Computed values

formula	symmetry	case	measured	theory	remark	atomic volume [Å³ per atom]
InSbS2Se	P21/m	-	-	sX-LDA	-	25.8
Y<sub>3</sub>ZrO	Pm-3m, cubic	-	-	r²SCAN	-	22.7
Zn4OTe3	P-43m	-	-	AM05	-	23.2
Mg<sub>2</sub>Y<sub>3</sub>Sn	P-3m1, trigonal	-	-	r2SCAN+SOC	-	26.7
wurtzite ZnSe	P6<sub>3</sub>mc, hexagonal	-	volume 22.39 Å³/atom (diffraction)	GGA-PBEsol	-	22.4
HfTiV<sub>4</sub>	F-43m, cubic	-	-	PET-OMat-S (machine-learned potential)	-	15.6
Au<sub>2</sub>CaGeSe<sub>2</sub>Te<sub>2</sub>	C2, monoclinic	-	-	r²SCAN	doubtful: the cells may differ in a second way, such as a distortion that only some of them made, so their differences needn't come from the stated change	30.2
CaCo<sub>2</sub>SiGe	Fmm2, orthorhombic	-	-	HISS	-	15.1
Al<sub>4</sub>P<sub>2</sub>AsSb	Pmm2, orthorhombic	under an applied pressure of 1.5 GPa	-	GGA-PBEsol	-	22.6
HfRhNiCu	Pmmm	-	-	HSEsol	-	13.5
Li<sub>2</sub>Ba<sub>2</sub>ZrS<sub>5</sub>	C2/m, monoclinic	-1% isotropic strain within the (001) plane	-	r²SCAN	-	23.2
YLuInO<sub>2</sub>	I4mm, tetragonal	-	-	optPBE-vdW	-	20.4
2H-WSe<sub>2</sub>	-	under an applied pressure of 3 GPa	WSe2 (P63/mmc) at ambient pressure: volume 20.26 Å³/atom (diffraction)	GFN1-xTB (tight binding)	-	17.9
Ti<sub>4</sub>CuAgAl<sub>6</sub>	C2/m, monoclinic	-	-	SOGGA	-	15.3
CuGa<sub>2</sub>AsTe<sub>2</sub>	I-4m2, tetragonal	-	-	r²SCAN	-	25.7
Cs<sub>4</sub>Zn<sub>4</sub>As<sub>3</sub>P	Imm2, orthorhombic	-	-	HSE	-	30.6